DFT results

DFT (PBE) run on tetragonal ordered Ta2Mo0.5W0.5Co (space group P4/mmm, No. 123), (110) in-plane biaxial strain of +2.25% finished: net magnetic moment μ = 0.26 Bohr magnetons per atom
GLLB-SC run on wurtzite MgTe (space group P63mc, No. 186), under uniaxial strain of +2.4% in the [0001] direction finished: calculated electronic band gap = 4.26 eV [observed: unstrained MgTe (β, wurtzite, P63mc): band gap 3.49 eV (direct)]
DFT (PBEsol) run on tetragonal CrWO6 (space group P4/mmm, No. 123), external pressure of 12 GPa finished: volumetric change = -4.709 %
DFT (LDA) run on SnGe (space group P63mc) finished: atomic volume = 28.3 Å^3/atom
hybrid DFT (HSE06) run on tetragonal BiNaTe2 (space group I41/amd, No. 141) finished: calculated electronic band gap = 0.76 eV
DFT (r2SCAN) run on trigonal Mg4As2O9 (space group P-3, No. 147), external pressure of 2 GPa finished: effective mass of electrons = 0.40 m_e
DFT (PBE) run on orthorhombic ordered Cd0.4Zn0.6Se0.8Te0.2 (space group Imm2, No. 44), ε_biax = +3% in the (001) plane, all other strains zero finished: energy difference ΔE with respect to the unstrained lattice = 14.03 meV atom⁻¹, average in-plane stress (tensile positive) = 2.763 GPa
DFT (PBEsol) run on Li8HfO6 (space group R-3), +3.6% biaxial strain in the (0001) plane finished: strain perpendicular to the (0001) plane = -2.112 %
DFT (PBE) run on ReBiO4 (space group Cmcm), -3% uniaxial strain along [001] finished: calculated electronic band gap = 0.00 eV
PET-OMat-S+D3(BJ) (machine-learned potential) run on Hg2ZnSe3 (space group I-4m2) finished: minimum optical phonon frequency ω_min at the Γ point (imaginary modes negative) = 19.01 cm^-1
DFT (PBEsol) run on monoclinic NiTi2HfSi4 (space group Pm, No. 6), (010) in-plane biaxial strain of -2% finished: longest Ti–neighbour distance in the first coordination sphere = 2.957 angstrom, strain perpendicular to the (010) plane = 2.013 %
DFT (PBEsol) run on trigonal Al3NPAs (space group P3m1, No. 156), (0001) in-plane biaxial strain of -1% (remark: without LO-TO splitting) finished: ω_max(Γ) = 666 cm^-1
DFT (PBE) run on orthorhombic ordered PtGe0.25Si0.75 (space group Cmc21, No. 36), (001) in-plane biaxial strain of +0.5% finished: atomic volume = 15.9 Å^3/atom
vdW-DF run on orthorhombic NbPb2BiO6 (space group Amm2, No. 38) (remark: doubtful: it includes the strain energy of another functional's geometry) finished: formation energy from the elements = -1.79 eV/atom
DFT (PBE) run on trigonal Fe2Pd (space group P-3m1, No. 164) finished: net magnetic moment μ = 1.97 Bohr magnetons per atom
DFT (PBEsol) run on Mo6CoAg (space group Pm-3), +1.6% biaxial strain in the (001) plane, other dimensions held finished: nearest-neighbor distance averaged over all atoms = 2.482 angstrom, minimum first-shell coordination distance d_min of Co = 2.735 angstrom, longest Co–neighbour distance in the first coordination sphere = 2.767 angstrom
DFT (PBEsol) run on orthorhombic Nb3Zr2CN4 (space group Immm, No. 71), in the unit cell of Ti2Nb3CN4 finished: DOS near EF (about ±0.2 eV) = 0.362 states/eV per atom
DFT (PBE) run on rhombohedral AlGa2YO6 (space group R3, No. 146) finished: formation energy from the elements = -2.49 eV/atom
DFT (PBEsol) run on orthorhombic Al4N3As (space group Pmm2, No. 25) (remark: doubtful: it includes the strain energy of another functional's geometry) finished: formation energy from the elements = -0.95 eV/atom
BLYP+D3(BJ) run on trigonal MgBa2F6 (space group P-3m1, No. 164) finished: hole eff. mass (directional harmonic avg.) = 7.135 m_e
DFT (PBEsol) run on orthorhombic InAgCa2 (space group Amm2, No. 38) finished: atomic volume = 27.5 Å^3/atom
r2SCAN+rVV10 run on simple cubic Sb finished: average Fermi velocity = 16.23 10⁵ m/s
PBE+D3(BJ) run on β-cristobalite SiO2 (space group Fd-3m, No. 227), (111) in-plane biaxial strain of +0.5% finished: calculated min. direct gap = 6.391 eV [observed: unstrained SiO2 (P42/mnm): optical gap 8.75 eV (single crystal, 290 K, optical absorption threshold)]
DFT (PBEsol) run on cubic ordered Si0.5Sn0.5 (space group F-43m, No. 216) finished: formation energy from the elements = 0.13 eV/atom
PET-MAD-S 1.6 (machine-learned potential) run on trigonal ordered Sn0.125Ge0.625Si0.25 (space group P3m1, No. 156), P3m1 configuration, 30% heteroatomic pairs finished: ΔE relative to the P3m1 ordered structure (20% unlike pairs) = -0.110 meV atom⁻¹
DFT (PBEsol) run on Sn5Si9 (space group Imm2) finished: atomic volume = 24.6 Å^3/atom
DFT (PBEsol) run on ZrSiO4 (space group R-3m) finished: minimum optical phonon frequency ω_min at the Γ point (imaginary modes negative) = -296.5 cm^-1, mean clamped-ion dielectric constant = 6.026, polarization-averaged long-wavelength refractive index = 2.455 [observed: ZrSiO4 (phase not stated): electronic permittivity 3.8 (from refractive index squared); ZrSiO4 (zircon, I41/amd): refractive index 1.925 (at 589 nm)]
revTPSS run on rhombohedral GeSb2Se2Te2 (space group R-3m, No. 166), external pressure of 3 GPa finished: DOS near EF (about ±0.2 eV) = 0.447 states/eV per atom
DFT (r2SCAN) run on rhombohedral TaLuP2Cl2 (space group R-3m, No. 166) finished: calculated electronic band gap = 0.00 eV
DFT (LDA) run on cubic NdB6 (space group Pm-3m, No. 221) finished: DOS near EF (about ±0.2 eV) = 2.003 states/eV per atom, electron spin polarization in an energy window around EF = 96.16 %, maximum local spin moment = 3.245 μB [observed: ordered moment 1.74 μB (for Nd, roughly)]
DFT (PBEsol) run on Co3Ni3Sb2 (space group P4mm) finished: lattice constant a = 3.662 angstrom, length of lattice vector c = 7.314 angstrom, theoretical density = 10.10 g/cm3, nearest-neighbor distance averaged over all atoms = 2.575 angstrom, minimum first-shell coordination distance d_min of Co = 2.564 angstrom, longest Co–neighbour distance in the first coordination sphere = 2.596 angstrom
DFT (r2SCAN) run on monoclinic Sn2WZrSe4S4 (space group C2/m, No. 12), ε_biax = +1.5% in the (100) plane, all other strains zero finished: nearest-neighbor distance averaged over all atoms = 2.543 angstrom, minimum first-shell coordination distance d_min of Zr = 2.605 angstrom, longest Zr–neighbour distance in the first coordination sphere = 2.702 angstrom